Simulation summary

2H-InCuO2 by GGA-PBEsol -> atomic volume 13.7 A^3/atom; vs experiment: InCuO2 (R-3m): volume 13.60 Å³/atom (diffraction)